Computed values

Q: What does MACE-MPA-0 (machine-learned potential) give for CdCu2O4Sn [P-3m1, No. 164]?
A: The lowest Γ-point phonon frequency excluding acoustic modes (imaginary reported as negative) is 31.22 cm⁻¹.

Task: estimate the LDA result for ReS3SeTa [P3m1, No. 156].
Answer: average DOS within approximately ±0.2 eV of the Fermi level 0.734 states/eV per atom

Q: What does revTPSS give for cubic perovskite lead(II) titanate?
A: The reciprocal of the direction-averaged inverse hole effective mass is 0.406 mₑ.

Q: What does r²SCAN give for Na3Cl2Br [P-6m2] (+1.5% biaxial strain in the (0001) plane)?
A: The V/N is 24.0 Å3/atom.

Q: What does PBE+D3(BJ) give for CdMg3O6Zn2 [P3m1, No. 156]?
A: The conduction-band effective mass is 0.28 mₑ.

Task: estimate the r²SCAN result for neodymium copper oxide (Nd2CuO4) [I4/mmm, No. 139] (biaxially strained by +1.5% in the (001) plane).
Answer: V/N 13.5 Å3/atom
When unstrained Nd2CuO4 (I4/mmm) is measured, the volume is 13.57 Å³/atom (293 K, diffraction).

Task: estimate the GGA-PBE result for CoFe2Pt [I4/mmm, No. 139].
Answer: magnetic moment 1.79 μB/atom

Q: What does PET-MAD-S 1.6 (machine-learned potential) give for Cs3KAg2Sb2 [Pm] (-1.5% biaxial strain in the (001) plane)?
A: The V/N is 39.7 Å3/atom.

Task: estimate the LDA (VWN) result for cubic strontium titanium trioxide [Pm-3m, No. 221] (under uniaxial strain of +2.4% in the [110] direction).
Answer: calculated Eg 1.69 eV
Measurements on unstrained SrTiO3 (Pm-3m) find a band gap of 3.2 eV (powder, photoelectrochemical photocurrent spectrum).

Q: What does PBE0@PBE give for a nanosheet of aurous chloride (AuCl)?
A: The calculated minimum vertical band gap is 4.040 eV.

Task: estimate the r²SCAN result for GaAlO3 [R-3c] (on the lattice of InAlO3).
Answer: conduction-band effective mass 0.29 mₑ

Q: What does r²SCAN give for CGe7Si8 [C2, No. 5] (+1.5% (001) biaxial strain, out-of-plane dimension fixed)?
A: The mean nearest-neighbour (NN) spacing is 2.263 Å, the shortest bond length from Si to its first coordination sphere is 1.987 Å and the distance from silicon to the furthest atom in its first coordination sphere is 2.440 Å.

Q: What does GGA-PBEsol give for Ge2Si [I4/mmm, No. 139]?
A: The heat of formation is 0.34 eV atom⁻¹.

Task: estimate the HSE result for 2H-WS2 [P63/mmc].
Answer: calculated Eg 1.50 eV
Experiment gives it a band gap of 1.35 eV (2H).

Task: estimate the CHGNet 0.3.0 (machine-learned potential) result for Al2Si2Sr [P-3m1, No. 164] (under uniaxial strain of -1% in the [0001] direction) (remark: without LO-TO splitting).
Answer: highest Γ-point phonon frequency 208 cm⁻¹

Q: What does GGA-PBE give for copper monoxide (CuO) [P4_2/mmc, No. 131] (+3% (001) biaxial strain, out-of-plane dimension fixed)?
A: The average DOS within approximately ±0.2 eV of the Fermi level is 0.564 states/eV per atom, the average Fermi velocity is 2.944 10⁵ m/s, the E_strain is 13.83 meV/atom and the average in-plane stress (σxx + σyy)/2 (tensile > 0) is 7.317 GPa.